First-principles data

r²SCAN run on WMoNi₂Ir₂ intermetallic [Pmma] finished: formation energy = -0.16 eV/atom
r²SCAN run on rubidium copper bromide RbCu₂Br₃ [Cmcm] finished: bulk modulus = 16 GPa
r²SCAN run on ZrTiCu2 [Fm-3m] finished: largest atomic moment = 0.92 μB, magnetisation = 0.33 T, size of the spin polarisation at Fermi level = 17 %, lead of parallel spins over the best other order = 50 meV per magnetic atom
r2SCAN+rVV10 run on CaI2 [P-3m1] finished: density = 4.05 g/cm³, cohesive energy = 3.56 eV/atom; vs experiment: density 3.95 g/cm³ (293 K), cohesive energy 221.3 kcal/mol
r2SCAN+rVV10 run on barium cobalt nitride BaCoN [P4/mmm] finished: net magnetic moment = 0.00 μB/atom
r²SCAN run on ruthenium boride Ru₇B₃ [P6₃mc] finished: shear modulus = 114 GPa, Young's modulus = 304 GPa
r²SCAN run on CsFe2O4 [P-62c] finished: density = 4.03 g/cm³, energy above competing phases = 42 meV/atom, cohesive energy = 4.67 eV/atom
r²SCAN run on tantalum carbide TaC [P6₃/mmc] finished: volume = 11.7 Å³/atom; vs experiment: TaC (Fm-3m): volume 11.04 Å³/atom (diffraction)